Calculated properties

[B3PW91] Si3Ge5 (R3m, No. 160), +3% (0001) biaxial strain, out-of-plane dimension fixed: computed E_gap = 1.00 eV
[LC-ωPBE] NbBi2KSe6 (C2/m, No. 12) (remark: doubtful): computed E_gap = 5.09 eV
[LDA+U] Fe3GeO4 (I-42m) (remark: not the ground state): computed E_gap = 0.00 eV
[PBEsol+DMFT] Ga4Ni4Ru3FeMn4 (P-43m, No. 215), -0.75% strain applied along the [111] axis: computed E_gap = 0.00 eV
[HSE06+D3] C2H7N3O2 (P-1, No. 2), (010) plane strained biaxially by +2.4%: computed E_gap = 5.27 eV
[B3PW91] open-framework Si (Si24) (Cmcm, No. 63), [010], [100] shear strain component = +1.12%: computed E_gap = 1.51 eV [experiment: unstrained Si (Cmcm): band gap = 1.29 eV (powder, optical absorption edge)]
[WC] MnSi (P213, No. 198), at the lattice parameters of WSi: computed E_gap = 0.00 eV
[LDA] PbGe7SeTe7 (Cm, No. 8): computed E_gap = 0.42 eV
[HSE06] Sc2GeTe4 (Fd-3m): computed E_gap = 0.94 eV
[PBEsol] GaCu2AuLu4 (R-3m, No. 166), at the lattice parameters of Sc4AuCu2Ga: computed E_gap = 0.00 eV
[PBEsol+DMFT] GaCo3 (Pm-3m, No. 221), (001) plane strained biaxially by +1%: computed E_gap = 0.00 eV
[LDA] BaPbAu2As2 (P-3m1), +1.6% biaxial strain in the (11-20) plane: computed E_gap = 0.00 eV